Q: What does PBEsol give for ordered Sn₀.₅Ge₀.₅ (I2₁2₁2₁) (-0.8% equibiaxial strain in (001))?
A: The V/N is 28.2 Å3/atom.

Q: What does PBEsol give for R-Nb₂O₅ (under uniaxial strain of +1% in the [010] direction)?
A: The V/N is 14.0 Å3/atom.
Measurements on unstrained Nb2O5 (C2/m) find a volume of 14.64 Å³/atom (diffraction).

Q: What does PBE+D3(BJ) give for ordered GaSe₀.₅S₀.₅ (P6₃mc)?
A: The V/N is 23.0 Å3/atom.

Task: estimate the PBEsol result for Pb₃Sn₂S₄Se (Cm) (remark: doubtful).
Answer: V/N 26.6 Å3/atom

Task: estimate the LDA result for PbHg₂SeTe₂ (Imm2).
Answer: V/N 35.8 Å3/atom

Task: estimate the PBEsol result for TaW2Mo2C5 (P3m1) (P3m1 order with 20% unlike pairs).
Answer: V/N 10.4 Å3/atom

Task: estimate the PET-OMat-S (machine-learned potential) result for 3C-SiC.
Answer: V/N 10.5 Å3/atom
Experiment gives SiC (F-43m) a volume of 10.35 Å³/atom (diffraction).

Q: What does LDA give for ordered In₀.₅Ga₀.₅P (P3m1) (P3m1-type order, 25% pairs of dissimilar atoms)?
A: The V/N is 22.1 Å3/atom.

Task: estimate the LDA result for SnGeSi6 (R3m).
Answer: V/N 21.7 Å3/atom

Task: estimate the PBE result for TiNiSi₂ (Pmn2₁).
Answer: V/N 13.2 Å3/atom

Q: What does r2SCAN give for Sr₂Mn₂O₅ (Pbam) (+0.75% equibiaxial strain in (010)) (remark: not the ground state)?
A: The V/N is 12.8 Å3/atom.
In experiments on unstrained Sr2Mn2O5 (Pbam), the volume is 12.58 Å³/atom (diffraction).

Q: What does SevenNet-l3i5 (machine-learned potential) give for TiMoCoAl₅ (P4/mmm)?
A: The V/N is 14.8 Å3/atom.

Q: What does MACE-MPA-0 (machine-learned potential) give for ordered Ge₁.₅Si₁.₅N₄ (Imm2) (+2.25% equibiaxial strain in (100))?
A: The V/N is 9.6 Å3/atom.

Task: estimate the PBEsol result for PbGe₄Se₃Te₂ (R3m) (+2.4% equibiaxial strain in (0001)).
Answer: V/N 25.4 Å3/atom

Task: estimate the MACE-MPA-0+D3(BJ) (machine-learned potential) result for ScNbO4 (P-4m2).
Answer: V/N 10.6 Å3/atom

Q: What does r2SCAN give for ordered Ba₀.₅Sr₀.₅Hf₀.₅Zr₀.₅O₃ (P2/m) (under an applied pressure of 8 GPa)?
A: The V/N is 13.7 Å3/atom.